PBEsol predicts that Ba2Cr2OSe2F2 (I4/mmm) (remark: not the ground state) has a magnetic moment of 0.85 μB per atom.
PET-OMAD-S+D3(BJ) (machine-learned potential) gives In₂STeSe (Cc) a volume of 27.8 Å³ per atom.
PET-OMat-S (machine-learned potential) predicts that CuAl (P6/mmm) has a volume of 15.2 Å³ per atom. In experiments on CuAl (C2/m), the volume is 14.03 Å³/atom (diffraction).
PET-OMat-S (machine-learned potential) predicts that LaCaSi₄ (I-4m2) has a formation energy of -0.51 eV per atom.
LAK predicts that ordered Sn₀.₂₅Ge₁.₇₅C (P3m1) has a calculated band gap of 0.00 eV.
PBEsol predicts that TaWMo₂As₄ (Pmm2) (on the lattice of TaWMo2P4) has a phonon-limited resistivity at 300 K of 17.1 μΩ cm.
HSE06+D3 predicts that γ-InSe (+1.5% shear strain between [1-100] and [0001]) has a calculated band gap of 1.22 eV. In the lab, unstrained InSe (γ, R3m) shows a band gap of 1.26 eV (single crystal, 300 K, direct).
optB88-vdW predicts that SrCa₂TeSe₂ (Cm) (remark: doubtful: it includes the strain energy of another functional's geometry) has an energy of mixing from SrCa2Te3 and SrCa2Se3 in the P-3m1 structure of 24.27 meV/atom.